Simulation summary

When Na2S3 (space group C2/c) is calculated with r²SCAN+rVV10, the B_0 is 20 GPa.
When Ti5Sn3O16 (space group P-4m2, no. 115) is calculated with r²SCAN+U, the B_0 is 185 GPa.
We ran r²SCAN+U on MgV2O3 (space group P-3m1, no. 164) and found that its B_0 is 177 GPa.
We ran r²SCAN+rVV10 on BeSnSb2 (space group I-42d, no. 122) and found that its B_0 is 54 GPa.
We ran r²SCAN on Lu2Co3Ga9 (space group Cmcm, no. 63) and found that its B_0 is 126 GPa.
We ran r²SCAN+rVV10 on InGeF6 (space group R-3, no. 148) and found that its B_0 is 29 GPa.
When La4AuIn (space group P4/mmm, no. 123) is calculated with GGA-PBEsol, the B_0 is 47 GPa.
We ran r²SCAN on NiZnGa2 (space group P4_2/mnm, no. 136) and found that its B_0 is 100 GPa.
We ran r²SCAN on ScAlTiO5 (space group Pnma, no. 62) and found that its B_0 is 180 GPa.
We ran r²SCAN on Ti3PtN (space group Pm-3m, no. 221) and found that its B_0 is 217 GPa.
When O'3-NaNiO2 is calculated with r²SCAN, the B_0 is 131 GPa. As measured, it has a bulk modulus of 119.6 GPa (monoclinic Jahn-Teller distorted layered, 290 K, high-pressure neutron powder diffraction).
We ran GGA-PBEsol on InSn4 (space group P6/mmm, no. 191) and found that its B_0 is 53 GPa.
When CuCrTiS4 (space group P4_122, no. 91) is calculated with r²SCAN+rVV10, the B_0 is 101 GPa.
We ran r²SCAN on La2CoIrB2 (space group P21) and found that its B_0 is 110 GPa.
When K7Na2LiTe (space group P-6m2, no. 187) is calculated with r²SCAN, the B_0 is 5 GPa.
When AlV3O6F2 (space group C2/m, no. 12) is calculated with r²SCAN+U, the B_0 is 140 GPa.